First-principles data

Ag2ZnSnS4 (space group I-4) | hybrid DFT (HSE06) | volume: 23.3 Å³/atom
GaAsSiO (space group P4/nmm) | DFT-PBEsol | volume: 17.1 Å³/atom
Ag2RhO2F (space group P-3m1) | hybrid DFT (HSE06) | volume: 12.6 Å³/atom
Ag2Sb (space group C2/c) | DFT (r2SCAN) | volume: 20.6 Å³/atom
IrIn6 (space group P4/mmm), external pressure of 3 GPa | MACE-MPA-0 (machine-learned potential) | volume: 23.4 Å³/atom
SiO2 (space group Cc) | MACE-MPA-0+D3(BJ) (machine-learned potential) | volume: 14.9 Å³/atom; vs lab value: volume 14.74 Å³/atom (diffraction)
MgSc2Cd (space group Fm-3m) | DFT (r2SCAN) | volume: 22.3 Å³/atom
RbAgF6 (space group R-3m), external pressure of 1.5 GPa | vdW-DF-cx | volume: 15.6 Å³/atom